First-principles data

Experimentally, NaNpO2(OH)2 (P212121) has a volume of 11.45 Å³/atom (298 K, diffraction). According to r2SCAN+U, NaNpO2(OH)2 (space group P212121) has a volume of 11.2 Å3/atom.